hexagonal LaNb₃S₆ (P6₃22), temperature: 300 by r2SCAN+rVV10 -> largest principal value of the r2SCAN BTE lattice thermal conductivity tensor at room temperature 9.55 W/(m·K), isotropic average of the lattice thermal conductivity tensor at room temperature without isotopic disorder (phonon Boltzmann equation, r2SCAN meta-GGA) 7.82 W/(m·K), Γ_4ph/Γ_total of heat-carrying phonons at room temperature (r2SCAN, BTE) 3.5 %, phonon mean-free-path at a normalised accumulated thermal conductivity of 0.5 at room temperature (Peierls–Boltzmann equation, r²SCAN) 35.3 nm, lattice contribution to the thermal conductivity along a at room temperature (Boltzmann transport, r2SCAN functional) 9.55 W/(m·K), κph(300 K) parallel to b from the Peierls–Boltzmann equation at the r²SCAN level 9.55 W/(m·K)
tetragonal MgCd₂As₂ (I4₁/acd) by r²SCAN -> bulk modulus B0 54 GPa
tetragonal Sn₃Ge (I4̄2d), temperature: 300 by Boltzmann equation in r2SCAN (remark: without scattering by electrons; metallic, and in good metals electrons carry most of the heat; the lattice part leaves out scattering by electrons, so may be too high) -> isotropic average of the lattice thermal conductivity tensor at room temperature (Boltzmann transport, r2SCAN meta-GGA) 17.39 W/(m·K), r2SCAN BTE phonon thermal conductivity κph in the direction of poorest heat conduction at room temperature 16.98 W/(m·K), κL,max/κL,min at room temperature (r2SCAN, BTE) 1.04
SrSc4O6 (Cmcm) by r2SCANh -> total magnetic moment per atom 0.00 Bohr magnetons per atom
(010) monoclinic LuSb₃O₆ surface (Pc) by r²SCAN -> surface energy γ 0.11 J m-2
sulvanite-type Cu₃VTe₄ (P4̄3m), temperature: 300 by derived from AMSET without the carriers' screening of phonons (r2SCAN's bands fitted to HSE06's, with spin-orbit coupling), and from the phonons' Boltzmann equation (r2SCAN) -> ZT_max (n-type, T = 600 K, κph scaled from 300 K) 0.69
triclinic Tl₅VO₅ (P1) by r2SCAN+rVV10 -> ΔHf -1.39 eV/atom
tetragonal AgCuAl₂Se₄ (I4̄2m) by Boltzmann equation in r2SCAN -> isotropic average of the lattice thermal conductivity tensor at room temperature (Boltzmann transport, r2SCAN meta-GGA) 2.26 W/(m·K), r2SCAN BTE phonon thermal conductivity κph in the direction of poorest heat conduction at room temperature 1.64 W/(m·K), κL,max/κL,min at room temperature (r2SCAN, BTE) 1.57, mean fractional phonon linewidth at room temperature from r²SCAN Boltzmann transport calculations 3.10 %, r2SCAN BTE coherent share of κ_lat at room temperature 5.00 %
YNiC2 (Amm2), (102) surface, no spin by r²SCAN -> surface energy γ 1.66 J m-2
rhombohedral CdIn₄P₄S (R3m) by DD-r2SCANH with spin-orbit coupling -> excess of the smallest direct bandgap over the fundamental bandgap at the DD-r2SCANH level 0.00 eV
orthorhombic MgTi₂O₅ (Cmc2₁) by r²SCAN -> average volume per atom 11.3 Å³ per atom; vs lab value: MgTi2O5 (Cmcm): volume = 11.37 Å³/atom (diffraction)
orthorhombic VBO₄ (C222₁) by r2SCAN+U -> average volume per atom 13.6 Å³ per atom
GaHfNbO6 (I-4) by Meep, on r2SCAN with the gap of HSE06 -> wire-grid extinction ratio (ER) at λ = 193 nm 46.2 dB, transmittance of the wire-grid polariser at a wavelength of 193 nm 27 %
Pb3W2O9 (R-3m) by r2SCANh -> total magnetic moment per atom 0.00 Bohr magnetons per atom
Ba3ScN3 (Pnma) by r²SCAN -> calculated E_gap 1.52 eV
trigonal Li₂Cu₅Zn₅ (P3m1) by r²SCAN -> median-to-maximum ratio of the plasma frequencies along the three principal axes 1, planar-surface αs 17 %, daylight transmittance at a film thickness of 10 nm 49 %, quasi-static Q_LSPR (−ε1/ε2) at 532 nm 1.84, 532 nm reflectivity 75 %, reflectance difference between polarizations at 532 nm 1 points
trigonal Hf₂NbC₃ (P3̄m1) by r²SCAN -> calculated E_gap 0.00 eV
tetragonal Ag₂CdGeS₄ (P4̄2m), temperature: 900, bands: hse06, carriers: holes, doping: 19 by AMSET without the carriers' screening of phonons (r2SCAN's bands fitted to HSE06's, with spin-orbit coupling) -> AMSET-calculated hole mobility μh at 900 K 3 cm²/(V s), second-best-axis μp at 900 K computed with AMSET 4 cm²/(V s), fraction of hole scattering due to polar phonons in the pure crystal at 900 K 92 %, inverse hole lifetime due to polar phonons in the impurity-free crystal at 900 K 331.2 per ps, μh (p = 10¹⁹ cm⁻³, 900 K, AMSET) 3 cm²/(V s), p-type conductivity at p = 10¹⁹ cm⁻³ and 900 K (AMSET) 5 S/cm
trigonal MoSiP₂S (P3m1), temperature: 300 by Boltzmann equation in r2SCAN+rVV10 -> average lattice thermal conductivity at room temperature (r2SCAN+rVV10) 51.1 W/(m·K), r2SCAN BTE phonon thermal conductivity κph in the direction of poorest heat conduction at room temperature 3.80 W/(m·K), κL,max/κL,min at room temperature (r2SCAN, BTE) 19.66, mean fractional phonon linewidth at room temperature from r²SCAN Boltzmann transport calculations 0.20 %, r2SCAN BTE coherent share of κ_lat at room temperature 0.00 %
tetragonal LiAl₅S₈ (I4̄m2) by r²SCAN -> density ρ 2.12 g/cc, cohesive energy 4.36 eV/atom; vs lab value: Li0.5Al2.5S4 (alloy, spinel, Fd-3m): density = 2.65 g/cm³ (X-ray density)
Bi2MnHfO6 (R3) by r2SCAN+U -> density ρ 8.80 g/cc, signed distance to the hull of all other phases (positive above) 45 meV/atom
LiAu2Sn (Fm-3m) by G0W0 from r2SCAN -> hot-electron lifetime at 2 eV (G0W0) 15.1 fs, mean free path for inelastic scattering of 2 eV electrons at the G0W0 level 16.8 nm, mean free path for inelastic scattering of 5 eV electrons at the G0W0 level 3.2 nm, G0W0 quasiparticle lifetime of holes 2 eV below the Fermi level 13.0 fs, hot-hole inelastic mean free path λh at 2 eV from one-shot GW 12.8 nm
trigonal NaFe₂PtO₄ (P3̄m1) by r2SCAN+U, with independent particles -> k_film(365 nm) 1.33, film RI at 365 nm 2.40
(100) cubic BeS₃ surface (I4̄3m) by r²SCAN (remark: perhaps lowered by a distortion) -> surface energy γ 0.35 J m-2